Simulation summary

Formula, Symmetry, Case, lab value, Method, Cell volume per atom [Å³ per atom]
15R-carborundum, -, uniaxial strain ∥ [11-20]: +1.6%, unstrained SiC (P3m1): volume 10.33 Å³/atom (diffraction), non-SCC DFTB (tight binding), 10.7
I5LiSn2, "C2, monoclinic", uniaxial strain ∥ [100]: +2%, -, PBEsol, 38.3
FH2Na3, "P-3m1, trigonal", -, -, PBEsol, 13.2
GaAl3P2As2, R3m, -, -, PBEsol+D3, 21.6